Simulation summary

r2SCAN+rVV10 gives Ac3Al2Sn2 [Immm] a mass density of 7.29 g/cc, a signed distance to the hull of all other phases (positive above) of -17 meV per atom, an E_coh of 4.42 eV atom⁻¹ and a Fermi-level density of states of 0.41 per eV per atom.
DFT (r2SCAN) predicts that MgCdZn2Te4 [I-42m] has an atomic volume of 31.4 A^3/atom.
HSE06, on the structure from r2SCAN+U+rVV10, of the electrons alone, at long wavelengths gives Li7W5O16 [Cm] a refractive index n of 2.095 and an optical anisotropy Δn of 0.337.
PBE0 predicts that CaY2O4 [Pnma] has a calculated direct band gap of 6.13 eV, a mass density of 4.84 g/cc and a signed distance to the hull of all other phases (positive above) of 68 meV per atom.
r2SCAN, for the best-conducting or the mean polarisation predicts that Ti6N [P-31m] (remark: above a zero of ε1 at 0.21 eV that is too damped to count) has an energy of the lowest-lying plasmon mode for the most conducting or the mean polarization of 16.61 eV.
r2SCAN, with a core hole gives CuAuS3 [C2/c] (element: Au) a site-averaged gold 4f7/2 XPS binding energy calculated with a core hole of 84.32 eV and a site-to-site spread in Au 4f7/2 binding energy (max − min) of 0.41 eV.
DFT (r2SCAN) gives ZnPtF6 [R-3] an atomic volume of 12.3 A^3/atom. In experiments on ZnPtF6 (R-3), the volume is 12.37 Å³/atom (diffraction).
DFT-PBEsol gives LiMg3Pb2 [Pn-3m] a ρ(300 K) with SOC for 8 nm × 8 nm wire of 72.2 μΩ·cm.
DFT (r2SCAN) gives Li2BaI4 [I-42d] an atomic volume of 38.8 A^3/atom.
r2SCAN+rVV10 predicts that Sr4Cu2O7(110) [Cmmm] (remark: may be polar) has a surface energy γ of 1.30 J m⁻².
r2SCAN+rVV10 predicts that LaPd2GeSb [P4/nmm] has a total magnetic moment per atom of 0.00 Bohr magnetons per atom.
r2SCAN+D4 gives TiTeSe [C2/m] an energy width of the hyperbolic regime of 0.00 eV, a chroma in the L*a*b* color space of 5, a color coordinate L* of 64, an a* (CIE 1976 L*a*b*) of 5, a b* color value (+ yellow, − blue) of 0.0 and a smallest eigenvalue of the plasma frequency tensor of 0.69 eV.
a photodiode's simulation (drift-diffusion, with HSE06's gap and AMSET on r2SCAN's bands) gives Na3Zn2SbO6 [C2/m] a bandwidth (BW) as a photodiode of 6.52 GHz, a η × f_3dB of 6.52 GHz, a J_sat of 476.7 A/cm² and a quantum efficiency η at λ = 193 nm of 100 %.
DFT (r2SCAN) gives TiWCu [P4/nmm] a total magnetic moment per atom of 0.00 Bohr magnetons per atom.
DFT (r2SCAN) predicts that MoAlGe [P3_212] has a r2SCAN electron-phonon resistivity at 300 K in the lowest-resistivity direction, including any SOC correction of 41.60 μΩ·cm.
r2SCAN+U predicts that Ca4MnFe3O10 [P2_1/c] has an atomic volume of 12.4 A^3/atom.